| formula | space group | case | theory | average volume per atom [Å³ per atom] | measured |
|---|---|---|---|---|---|
| BaSrZr2O6 | Imm2 | 16 GPa | DFT-PBEsol | 13.0 | - |
| α-CsPbI3 | Pm-3m | - | PET-OMat-S (machine-learned potential) | 52.3 | CsPbI3 (Pnma): volume 44.39 Å³/atom (293 K, diffraction) |
| tetragonal PbTiO3 | P4mm | 8 GPa | AM05 | 11.8 | PbTiO3 (P4mm) at ambient pressure: volume 12.63 Å³/atom (diffraction) |
| CuZnAs | F-43m | - | DFT-PBEsol | 16.4 | - |
| Hf2Mo2CN3 | R-3m | - | DFT-r2SCAN | 11.0 | - |
| TaWCo3Cu | R3m | - | EAM (force field) | 13.0 | - |
| NbW | Cmmm | - | DFT-PBE | 16.9 | - |
| SrCo2Ti2O8 | R-3 | - | PBE+U | 12.4 | - |